At the HSE06 level, Zr6Ga2O [Fm-3m] shows a theoretical minimum direct band gap of 0.23 eV and a theoretical band gap including spin-orbit coupling of 0.14 eV.
According to r²SCAN, ZrTaN [P4/nmm] has a modulus of elasticity in shear of 104 GPa and a modulus of elasticity in tension of 271 GPa.
At the r²SCAN level, Se_{i} in Zr2TiC2 [C2/m] (remark: with one C atom pushed out of its site, with the framework broken) shows a single-atom selenium binding energy in the host of 1.14 eV.
At the r²SCAN+U level, the (01-2) surface of MgMo2O2(PO4)2 [P1] shows a surface energy σ of 0.8 J m⁻².
At the r²SCAN+rVV10 level, AgZn2InTe4 [I-42m] (remark: no self-trapped carrier was found) shows a self-trapped hole (STH) binding energy of 0.00 eV.
According to r²SCAN, the (101) facet of Ta2Cu [I4/mcm] has a surface energy σ of 2.8 J m⁻².
At the r²SCAN level, D019 WIr3 [P63/mmc] shows an enthalpy of formation of -0.4 eV/atom.
Experiment gives ScTe (P63/mmc) a volume of 24.71 Å³/atom (293 K, diffraction). According to r²SCAN, ScTe [Fm-3m] has a cell volume per atom of 25 Å^3/atom.
At the r²SCAN level, half-Heusler TiPdSn shows a magnetic moment per atom of 0.0 μB per atom.
At the r²SCAN level, the (111) facet of L12 Pt3Sn [Pm-3m] shows an E_vac − E_F of 5.2 eV.
According to the study of a defect in HSE06 (with r²SCAN+rVV10's lattice and size correction), Cr_{Si} in Ag2HgSiTe2Se2 [C2] has a defect acceptor charge transition level (CTL) relative to E_V from the HSE06 hybrid functional of 0.39 eV and a deepest defect energy level above the VBM or below the CBM, whichever is closer (DFT-HSE06) of 0.39 eV.
In the lab, Ca2SiO4 (P21/c) shows a density of 3.31 g/cm³ (β (larnite), X-ray density). At the r²SCAN+rVV10 level, β-C2S shows a ρ of 3.37 g cm⁻³, a decomposition energy (negative if stable) of -20 meV atom⁻¹ and an energy of cohesion of 6.32 eV/atom.
According to r²SCAN, the (0001) facet of Hf2CBi [P6_3/mmc] has a r2SCAN-calculated energy of nondissociative adsorption of NH3 of -1.09 eV.
At the RPA, on RPBE's structures level, the (010) surface of Nb4B3C2 [Cmcm] (sites: 1) shows a H adsorption energy (RPA) of 0.31 eV.
At the r²SCAN level, LaSm3 [P6_3/mmc] shows a cell volume per atom of 36 Å^3/atom.
According to r²SCAN+U+rVV10, the (11-1) facet of antipovite (Cu5O2(PO4)2) has a surface energy σ of 1.1 J m⁻².